DFT results

crystal, symmetry, case, method, result, experiment
Co₄Cu₃TlO₁₂, "Im3̄, #204", -, r²SCAN+U, nearest neighbours (Cu–O) 1.84 Å; nearest neighbours (Co–O) 1.90 Å; nearest neighbours (Tl–O) 2.51 Å, -
MgSr₁₅Ba₄, "P4/mmm, #123", -, r²SCAN, nearest neighbours (Sr–Mg) 3.96 Å; nearest neighbours (Sr–Sr) 3.96 Å; nearest neighbours (Ba–Sr) 4.18 Å, -
SrPd2InSn, P4/nmm, -, r²SCAN, "electrons per atom (filled shells, Pd 4d) 9.4; band centre from the Fermi level (filled shells, Pd 4d) -3.18 eV; electrons per atom (filled shells, In 5s) 1.3; band centre from the Fermi level (filled shells, In 5s) -5.58 eV; electrons per atom (filled shells, In 5p) 2.2; band centre from the Fermi level (filled shells, In 5p) -2.63 eV", -
BiY₈Sb₃Te₄, "R3̄m, #166", 121Sb Mössbauer resonance, r²SCAN+rVV10, isomer shift against InSb (Sb) 1.72 mm/s; quadrupole coupling (Sb) -0.66 mm/s; field gradient Vzz (Sb) 1.51 ×10²¹ V/m²; field gradient's asymmetry (Sb) 0.10, -
Al₂Rh₂NiMnTi₂, "P4̄m2, #115", -, r²SCAN, absorption of a small sphere in water (400 to 700 nm) 8.7 μm²/μm³; absorption of a small sphere in water (700 to 1350 nm) 4.0 μm²/μm³, -
Ti5Nb5Sn6, Amm2, -, r²SCAN, "electrons per atom (filled shells, Sn 5p) 3.0; band centre from the Fermi level (filled shells, Sn 5p) -3.17 eV", -
Cs2MnI2Br4, I4/mmm, -, r²SCAN+U+rVV10, mean electron mass 0.42 m_e, -
C₁₇H₁₄ClCuN₅O₂, "P1̄, #2", -, r²SCAN+rVV10, nearest neighbours (O–H) 0.99 Å; nearest neighbours (N–H) 1.01 Å; nearest neighbours (C–H) 1.08 Å; nearest neighbours (C–N) 1.17 Å; nearest neighbours (C–O) 1.25 Å; nearest neighbours (C–C) 1.36 Å, -
gadolinium calcium oxoborate, "Cm, #8", -, r²SCAN, largest spin moment within a sphere 6.84 μB, -
PtRhZr₆, "R3̄, #148", -, r²SCAN, permittivity at 633 nm (ε1) -6.1; permittivity at 633 nm (ε2) 31, -
AlPt₁₅Mg₄, "P4/mmm, #123", -, r²SCAN, interband ε2 (0.5 eV) 51; interband ε2 (0.75 eV) 35; interband ε2 (1 eV) 32; interband ε2 (1.25 eV) 34; interband ε2 (1.5 eV) 31; interband ε2 (2 eV) 28, -
AuSr₂P₂, "C2/m, #12", -, r²SCAN+rVV10, colour CIELAB (L*) 67; colour CIELAB (a*) -1; colour CIELAB (b*) -1; colour CIELAB (C*) 1, -
Sn₂Sc₆C, "Fm3̄m, #225", -, r²SCAN, wavelength (dip in reflectance) 700 nm; reflectance (dip in reflectance) 37 %, -
SnCrO₂, "R3̄m, #166", -, r²SCAN+U, field gradient Vzz (O) 1.15 ×10²¹ V/m²; field gradient's asymmetry (O) 0.00; quadrupole coupling size (O) 0.714 MHz; highest NQR line (O) 0.214 MHz, -
AlNaAs₂O₇, "P2₁/c, #14", -, r²SCAN, volume 11.7 Å³/atom, "volume = 11.63 Å³/atom (292 K, diffraction)"
Ti₃CoS₆, "P6₃22, #182", -, r²SCAN, magnetisation 0.068 T; spin polarisation at Fermi level -94 %, "Ti3CoS6 (phase not stated): saturation moment per atom = 0.05 μB (saturation moment, per intercalated metal atom)"